| Crystal | Space group | Theory | Remark | Highest-frequency Γ mode without LO–TO splitting [cm⁻¹] | expt. |
|---|---|---|---|---|---|
| B2 cesium iodide | - | r2SCAN | without LO-TO splitting | 58 | highest zone-centre phonon 63.71 cm⁻¹ (measured phonon dispersion) |
| Ru2IrSi3 | P4/mmm | MACE-MPA-0 (machine-learned potential) | without LO-TO splitting | 367 | - |